compound	space group	case	functional	remark	work function [eV]	lab value
Cr (chromium metal)	-	(111)-oriented film, about 7 Å thick, with vanadium in place of the outermost chromium	DFT-PBEsol	-	3.87	-
TiNbO4	No. 65	(010)-oriented surface, 13.5 Å thick film	DFT-PBE	-	4.33	-
NaTl-type lithium aluminide	-	(110)-oriented surface, 15.7 Å thick film	DFT-PBE	-	4.02	-
BaZrGe2	Pmn21	(100) surface, 7.8 Å film	DFT-PBEsol	-	2.37	-
TaAs (tantalum arsenide)	No. 109	(110)-oriented surface, 3.6 Å thick film	DFT-PBEsol	-	4.35	-
IrCo2Ni	-	(100)-oriented film, ~10 Å thick ({100} of the parent tetragonal lattice), outermost Co replaced by Rh	RPBE	-	4.36	-
In (indium)	-	(001)-oriented film, about 7 Å thick, with antimony in place of the outermost indium	DFT-PBEsol	-	4.63	-
face-centered cubic elemental silver	-	(111)-oriented surface, 12.0 Å thick film	DFT-PBE	-	4.49	work function = 4.56 eV ((111) face)
B11 TiAg	No. 129	(100)-oriented surface, 8.6 Å thick film	DFT-PBEsol	-	3.72	-
B20-type rhodium germanide	-	(001)-oriented surface, 4.8 Å thick film	DFT-r2SCAN	-	4.50	-
WMoC	No. 18	(010)-oriented surface, 10.5 Å thick film	DFT-PBE	-	3.76	-
Cu2Ni3Sn2	No. 12	(001)-oriented surface, 9.7 Å thick film	DFT (LDA)	-	4.29	-
HfSn2Te3Se3	-	sheet	DFT-PBEsol	doubtful	5.44	-
2H-silver cobalt oxide	No. 194	(11-20)-oriented surface, 7.1 Å thick film	DFT-PBEsol	-	4.52	-
Mn2ZnAl	No. 123	(110)-oriented surface, 3.8 Å thick film	DFT (LDA)	-	4.38	-
LaB5P	No. 99	(110)-oriented surface, 5.9 Å thick film	revPBE	-	3.87	-